We ran DFT (PBE) on MgF$_2$ (Imma, orthorhombic) (initially C2/m) and found that its ρ$_{calc}$ is 1.852 g/cc, its average distance from each atom to its closest neighbor is 1.923 Å, its lattice parameter a is 3.905 Å, its b-axis lattice constant is 6.388 Å, its lattice parameter c is 8.958 Å and its shortest distance between magnesium and a neighbouring atom is 1.882 Å. In the lab, MgF2 (sellaite, P42/mnm) shows a density of 3.15 g/cm³ (298 K).

When CaZrNi$_4$Ge$_4$ (C2/m, monoclinic) is calculated with PET-OMat-S (machine-learned potential) (remark: without LO-TO splitting), the highest phonon wavenumber at q = 0 (without LO–TO splitting) is 283 1/cm.

We ran PBE+D3(BJ) on AlOCl (Pmmn, orthorhombic) (uniaxially strained by -2% along [100]) and found that its longest O–neighbour distance in the first coordination sphere is 1.972 Å and its average transverse strain is 0.475 %.

We ran DFT (PBE) on BaCaSn$_2$O$_6$ (P4/mmm, tetragonal) (remark: doubtful) and found that its orientationally averaged effective hole mass (harmonic average) is 1.066 m₀.

We ran PET-OMat-S (machine-learned potential) on CoSb$_6$Se$_2$ (P-62m, hexagonal) and found that its volume per atom is 24.9 Å³ per atom.

We ran hybrid DFT (HSE06) on HfTi$_3$O$_8$ (Cmmm, orthorhombic) (uniaxially strained by +2% along [100]) and found that its calculated bandgap is 3.42 eV.

When B2 FeAl (-0.8% (001) biaxial strain) is calculated with DFT (LDA), the DOS within ~0.2 eV of E$_F$ is 1.005 states/eV per atom, the ⟨v$_F$⟩ is 3.353 10⁵ m/s, the DOS spin polarization near E$_F$ is -72.61 %, the largest local spin magnetic moment μ$_{spin}$ is 0.746 μB, the strain energy per atom is 1.431 meV atom⁻¹ and the ⟨σ$_∥$⟩ (tension positive) is -2.496 GPa. Experimentally, unstrained FeAl (Pm-3m) has an ordered moment of 0 μB (for Fe).

When Sn2Ge2SeSTe2 (Pm) (+3% biaxial strain in the (001) plane, other dimensions held) is calculated with r²SCAN+rVV10 (remark: doubtful), the strain energy per atom is 10.83 meV atom⁻¹.

When Mg2SiGeO6 (R3) is calculated with DFT (r2SCAN), the volume per atom is 9.1 Å³ per atom.

When Ti$_3$W$_3$C$_5$ (Cm, monoclinic) is calculated with PET-OMat-S (machine-learned potential), the compression modulus is 222 GPa.

When HfZr$_2$GeO$_8$ (P-4m2, tetragonal) (external pressure of 10 GPa) is calculated with DFT (PBE), the volume change is -5.475 %.

We ran DFT (r2SCAN) on a 2D form of WSSe and found that its lattice parameter a is 3.248 Å, its b-axis lattice constant is 5.614 Å, its average distance from each atom to its closest neighbor is 2.448 Å, its out-of-plane distance between the outermost atoms is 3.429 Å, its shortest S nearest-neighbour distance is 2.403 Å and its longest S–neighbour distance in the first coordination sphere is 2.409 Å.

When TiCo2Al (P4/mmm) (+3% biaxial strain in the (110) plane) is calculated with MACE-MPA-0 (machine-learned potential), the strain energy per atom is 18.44 meV atom⁻¹ and the ⟨σ$_∥$⟩ (tension positive) is 7.970 GPa.

When Fe$_2$Co$_3$Pd$_3$ (Fmmm, orthorhombic) is calculated with EAM (force field) (remark: without LO-TO splitting), the highest phonon wavenumber at q = 0 (without LO–TO splitting) is 268 1/cm.

When AuCuSnBi (P2/m, monoclinic) is calculated with MACE-MPA-0 (machine-learned potential), the volume per atom is 22.9 Å³ per atom.

When HfZr (P-6m2, hexagonal) is calculated with DFT (r2SCAN), the minimum optical phonon frequency ω$_{min}$ at the Γ point (imaginary modes negative) is 93.15 1/cm.